crystal & symmetry & case & measured & functional & remark & result \\
\hline
black phosphorus (P) & - & -0.75% [100] uniaxial strain & - & HSE06+D3(BJ) & - & lowest optical phonon at the zone centre (negative if imaginary) 77.83 cm⁻¹ \\
HfScAu8Zn2 & P-1 & - & - & r2SCAN & - & energy of formation -0.46 eV per atom \\
trigonal Zn$_{2}$SCl$_{2}$ & P$\bar{3}$m1, trigonal & - & - & rVV10 & - & mean electron mass 0.34 electron masses \\
InBNP & R3m & - & - & SCAN+rVV10 & - & volume 13.8 Å³ per atom \\
rhombohedral CaPdZnGe (calcium palladium zinc germanide) & R3m, rhombohedral & - & - & PBEsol & - & energy of formation -0.53 eV per atom \\
trigonal CV$_{2}$ & P$\bar{3}$m1, trigonal & -2.4% [11$\bar{2}$0] uniaxial strain & unstrained CV2 (Pbcn): volume = 10.99 Å³/atom (diffraction) & GFN1-xTB (tight binding) & - & volume 10.6 Å³ per atom \\
Sc3AuIn2Al3 & P-62m & - & - & PBEsol & - & energy of formation -0.54 eV per atom \\
orthorhombic ScGaTe$_{3}$ (scandium gallium telluride) & Cmc2$_{1}$, orthorhombic & - & - & SOGGA11 & - & hole mass (harmonic mean over directions) 0.306 m_e \\
MgZn4Se3Te2 & Cm & +1% biaxial strain in the (001) plane & - & r2SCAN & - & longest distance from Zn to its first shell of neighbours 2.666 Å; strain normal to the (001) plane -0.984 % \\
monoclinic Rb$_{2}$Li$_{2}$ThO$_{4}$ (rubidium lithium thorium oxide) & C2/m, monoclinic & - & - & PBEsol & without LO-TO splitting & top optical phonon 566 cm⁻¹ \\
triclinic MgCaLi$_{2}$Br$_{4}$Cl$_{2}$ & P1, triclinic & +1% [010] uniaxial strain & - & r2SCAN & - & volume 24.9 Å³ per atom \\
chalcopyrite BeSiN$_{2}$ & I$\bar{4}$2d, tetragonal & - & - & GAM & - & calculated smallest direct gap 4.130 eV \\